Simulation summary

According to r2SCAN, tantalum tungsten molybdenum carbide (TaW4MoC6) (P3m1, no. 156) has a volume of 13 A^3/atom. Experimentally, MoGe2 (Pnma) has a volume of 15.65 Å³/atom (diffraction). According to PET-OMat-S (machine-learned potential), beta-MoGe2 (I4/mmm, no. 139) has a volume of 15 A^3/atom. At the r2SCAN level, ordered Ta0.5Nb0.5RuIr2 (Pmm2, no. 25) shows a volume of 15 A^3/atom. At the HSE06 level, scandium iron carbide (ScFeC2) (P4/nmm, no. 129) (remark: doubtful) shows a volume of 11 A^3/atom. According to PBEsol, intermetallic EuNiSn3 (I4mm, no. 107) (-0.8% isotropic strain within the (001) plane) has a volume of 23 A^3/atom. According to rSCAN, Rb2SI4 (I4/mmm, no. 139) has a volume of 47 A^3/atom. According to PBEsol, Ga2GeN (P63/mmc, no. 194) (under 9 GPa pressure) has a volume of 13 A^3/atom. According to r2SCAN+rVV10, intermetallic TaAu (P4/mmm, no. 123) has a volume of 17 A^3/atom. Experimentally, NiTi (P21/m) at ambient pressure has a volume of 13.73 Å³/atom (diffraction). According to PET-OMat-S (machine-learned potential), NiTi (P31m) (at 8 GPa) has a volume of 13 A^3/atom. According to MACE-MPA-0 (machine-learned potential), ordered RbAlSe1.5S0.5 (Pm, no. 6) has a volume of 34 A^3/atom. According to r2SCAN+rVV10, intermetallic ZrNb4Co (P4/mmm, no. 123) has a volume of 17 A^3/atom. According to r2SCAN, ordered MgMnS1.5Te0.5 (R3m, no. 160) has a volume of 25 A^3/atom.